Calculated properties

1. Cu2CaSiS3Se [#8]: vdW-DF3-opt1 atomic volume 20.0 A^3/atom
2. Nb2Co4Al3 [#164]: DFT-LDA (remark: doubtful) atomic volume 12.7 A^3/atom
3. BaCoO2 [Cmme]: SevenNet-0 (machine-learned potential) atomic volume 15.7 A^3/atom; vs experiment: BaCoO2 (P3121): volume = 16.62 Å³/atom (diffraction)
4. PtAuO2 [#10]: DFT (PBEsol) atomic volume 14.0 A^3/atom
5. NiIn2AlO6 [#146]: CHGNet 0.3.0 (machine-learned potential) atomic volume 11.1 A^3/atom
6. AlCu5 [#10]: EAM (force field) (remark: doubtful: it relaxed to a cell whose proportions differ from the given one's by over 8%) atomic volume 12.6 A^3/atom
7. Ag2TeI6 [#148]: HSE06+D3 atomic volume 36.7 A^3/atom
8. ordered Hf1.5Ti0.5CS [#164], +1.2% equibiaxial strain in (0001): r2SCAN meta-GGA atomic volume 14.5 A^3/atom
9. CdPb4Se5 [#139]: DFT (PBEsol) atomic volume 27.3 A^3/atom
10. VS2 [Fd-3m]: MS-PBEl atomic volume 18.1 A^3/atom
11. ScY2AlGaN5 [#8]: SOGGA atomic volume 13.7 A^3/atom
12. Ti4InPbN2 [#187], -1.2% equibiaxial strain in (0001): r2SCAN-L atomic volume 14.7 A^3/atom